Computed values

Crystal  Space group  Theory  Remark  Pugh's ratio B/G  Longitudinal sound velocity [km/s]  Sound velocity vT (shear mode) [km/s]  Average acoustic velocity [km/s]  TD [K]  κph,min [W/(m K)]  measured
MgNiCuIn  F-43m  DFT-r2SCAN  metallic, and in good metals electrons carry most of the heat  2.34  4.82  2.52  2.82  340  0.90  -
CsMg₂P₃O₁₀  Pbcn  DFT-r2SCAN  -  2.43  5.30  2.73  3.06  371  0.99  -
Ca₂MoO₄  Pbca  r²SCAN+U  -  2.44  7.14  3.67  4.11  518  1.4  -
Ag₂GeSe₂S  Cmc2₁  r²SCAN+rVV10  -  4.02  3.52  1.52  1.72  178  0.44  -
Ag₂InSe₃  Cc  r²SCAN+rVV10  metallic, and in good metals electrons carry most of the heat  7.10  3.36  1.16  1.31  131  0.35  -
Ta₃Ru₄Zn  P4/mmm  DFT-r2SCAN  metallic, and in good metals electrons carry most of the heat  2.34  5.41  2.82  3.16  381  1.0  -
tin monoxide  Pbcm  r²SCAN+rVV10  -  1.83  2.85  1.60  1.78  203  0.50  SnO (P4/nmm): Debye temperature 335 K (polycrystal, from elastic constants, ultrasonic pulse-echo speeds of sound)
antifluorite potassium hexachlorostannate  -  r²SCAN+rVV10  -  1.93  3.45  1.91  2.13  211  0.45  -
IrPt₂Sn₄  R-3m  DFT-r2SCAN  metallic, and in good metals electrons carry most of the heat  2.93  3.99  1.93  2.17  234  0.57  -
InRu2O6  P-3m1  DFT-r2SCAN  -  1.95  6.13  3.38  3.77  489  1.4  -
Y₄SiPTe₂  P2/m  r²SCAN+rVV10  metallic, and in good metals electrons carry most of the heat  1.52  5.10  3.02  3.35  335  0.70  -
RbTl₂Ga₃F₁₂  R-3m  DFT-r2SCAN  -  2.24  3.22  1.70  1.90  227  0.59  -
Pd₆InO₈  Fm-3m  DFT-r2SCAN  metallic, and in good metals electrons carry most of the heat  4.33  5.59  2.35  2.66  325  0.97  -
Y₂Cr₂O₇  I4₁/a  r²SCAN+U  -  2.10  8.01  4.32  4.82  642  1.9  -
YbSi3  I4/mmm  DFT-r2SCAN  metallic, and in good metals electrons carry most of the heat  1.23  5.03  3.14  3.46  401  0.95  -
Ni₃GaAl₂  P4/mmm  DFT-r2SCAN  metallic, and in good metals electrons carry most of the heat  2.43  6.26  3.23  3.61  473  1.4  -